## C5Si5Sn2Ti2 [R3m]
PBEsol results
density of states within about 0.4 eV of the Fermi energy: 0.452 states/eV per atom
spin polarization near the Fermi level: 5.11 %
maximum site-projected spin moment: 0.190 μ_B

## AgAl3NiPtZr3 [P-62m]
PBEsol results
density of states within about 0.4 eV of the Fermi energy: 0.550 states/eV per atom
energy relative to the P-6 ordering: -1.549 meV/atom

## ordered Ti0.75Zr0.25S0.75Se1.25 [Cm], at 8 GPa
LDA results
remark: doubtful: the average over energy may be far from the value at the Fermi level itself, and can even change the other way
density of states within about 0.4 eV of the Fermi energy: 0.315 states/eV per atom

## LaNi7O12 [Im-3]
N12 results
density of states within about 0.4 eV of the Fermi energy: 0.658 states/eV per atom
spin polarization near the Fermi level: -19.71 %
maximum site-projected spin moment: 0.430 μ_B

## Ba4O6Sb [R-3c]
HSE12s+SOC results
density of states within about 0.4 eV of the Fermi energy: 0.262 states/eV per atom

## Pt2NiCu9 [Cmmm], +4.5% biaxial strain in the (001) plane, other dimensions held
WC results
density of states within about 0.4 eV of the Fermi energy: 0.643 states/eV per atom

## CrHgO2 [R-3m], parallel spins
mBEEF results
density of states within about 0.4 eV of the Fermi energy: 0.429 states/eV per atom
spin polarization near the Fermi level: 81.65 %
maximum site-projected spin moment: 2.535 μ_B

## Ca2Nb2SnGe [Cmcm], +1% uniaxial strain along [010], other dimensions held
HSE06 results
density of states within about 0.4 eV of the Fermi energy: 0.522 states/eV per atom
E_strain: 0.662 meV/atom
uniaxial tensile stress (negative in compression): 0.897 GPa

## C4N5Se3 [P-1], (001) plane strained biaxially by -1%
rVV10 results
remark: doubtful: the average over energy may be far from the value at the Fermi level itself, and can even change the other way
density of states within about 0.4 eV of the Fermi energy: 0.185 states/eV per atom

## Fe6Ge6Hf [P6/mmm], (10-10) plane strained biaxially by -2.4%
BLYP results
density of states within about 0.4 eV of the Fermi energy: 0.945 states/eV per atom
spin polarization near the Fermi level: -39.99 %
maximum site-projected spin moment: 1.396 μ_B
expt.: unstrained Fe6Ge6Hf (P6/mmm): ordered moment = 1.9 μB (for Fe, powder neutron diffraction at low temperature)

## AgZnTe2 [Amm2]
HSE06 results
density of states within about 0.4 eV of the Fermi energy: 0.454 states/eV per atom

## Ge4Ir8Li3Zn [I4/mmm]
optB88-vdW results
density of states within about 0.4 eV of the Fermi energy: 0.244 states/eV per atom

## ReS6Se2Ta3 [Imm2], (010) plane strained biaxially by +1.5%
HSE06+D3(BJ) results
density of states within about 0.4 eV of the Fermi energy: 0.290 states/eV per atom

## Ba3Mg6Pt3Ag2Au [Fmm2]
r2SCAN results
remark: doubtful: the average over energy may be far from the value at the Fermi level itself, and can even change the other way
density of states within about 0.4 eV of the Fermi energy: 0.421 states/eV per atom

## Ru2BC3 [Fmm2]
HSE12s results
density of states within about 0.4 eV of the Fermi energy: 0.299 states/eV per atom

## Pb2Sn3HgTe6 [C2/m], -2.4% uniaxial strain along [010], other dimensions held
r2SCAN results
density of states within about 0.4 eV of the Fermi energy: 0.275 states/eV per atom
uniaxial tensile stress (negative in compression): -2.003 GPa

## CaCd3O6Sn2 [P4mm], lattice fixed to that of CaSn2Zn3O6
r2SCAN+D3(BJ) results
density of states within about 0.4 eV of the Fermi energy: 0.265 states/eV per atom

## Al3Ti5 [I4/mcm], lattice fixed to that of Zr5Al3
PBEsol results
remark: doubtful: the average over energy may be far from the value at the Fermi level itself, and can even change the other way
density of states within about 0.4 eV of the Fermi energy: 1.313 states/eV per atom

## C4F2InSe2 [P-1]
vdW-DF-C09 results
density of states within about 0.4 eV of the Fermi energy: 0.106 states/eV per atom

## ordered Nb3Mo0.25W0.75 [I4/mmm]
N12 results
density of states within about 0.4 eV of the Fermi energy: 1.149 states/eV per atom

## Mo2S8TiW [Imm2], uniaxial strain ∥ [001]: +1.6%
r2SCAN+D3(BJ) results
density of states within about 0.4 eV of the Fermi energy: 0.251 states/eV per atom
E_strain: 2.734 meV/atom
uniaxial tensile stress (negative in compression): 3.165 GPa

## Ag4Cu10NiPt [Pm], uniaxial strain ∥ [001]: -1.5%
HSE06 results
density of states within about 0.4 eV of the Fermi energy: 0.266 states/eV per atom

## As2NiPdY2 [Pmc21], uniaxial strain ∥ [010]: +0.8%
HSE06 results
density of states within about 0.4 eV of the Fermi energy: 0.245 states/eV per atom

## MnPt6Rh [I4/mmm]
r2SCAN results
density of states within about 0.4 eV of the Fermi energy: 1.058 states/eV per atom
maximum site-projected spin moment: 4.121 μ_B

## ZrTi3Co2Ni2Ge4 [Pm], at 4.5 GPa
r2SCAN results
density of states within about 0.4 eV of the Fermi energy: 0.675 states/eV per atom

## In2Pu [Cmmm]
PBEsol+SOC results
remark: not the ground state
density of states within about 0.4 eV of the Fermi energy: 1.832 states/eV per atom
maximum site-projected spin moment: 4.763 μ_B
maximum on-site orbital magnetic moment (absolute value): 2.519 μ_B

## S4Se2Sn2W [P-1], chemically ordered, C2/m
HSE06 results
density of states within about 0.4 eV of the Fermi energy: 0.298 states/eV per atom

## MnFe3 [Pmma]
PBEsol results
density of states within about 0.4 eV of the Fermi energy: 1.147 states/eV per atom
spin polarization near the Fermi level: 39.72 %
maximum site-projected spin moment: 2.212 μ_B
energy relative to the Fm-3m ordering: -11.38 meV/atom

## BiInSn [Pnma]
TM results
density of states within about 0.4 eV of the Fermi energy: 0.542 states/eV per atom

## Hf3Se7SnTe [P3m1], (0001) plane strained biaxially by +2.4%
LAK results
remark: doubtful: the average over energy may be far from the value at the Fermi level itself, and can even change the other way
density of states within about 0.4 eV of the Fermi energy: 0.107 states/eV per atom

## Co6Ge4Si2Zr [P-6m2], (0001) plane strained biaxially by +3%
SCAN results
density of states within about 0.4 eV of the Fermi energy: 0.527 states/eV per atom

## ordered Ti2InSn2.5Ge0.5 [Cm]
vdW-DF-C09 results
density of states within about 0.4 eV of the Fermi energy: 0.494 states/eV per atom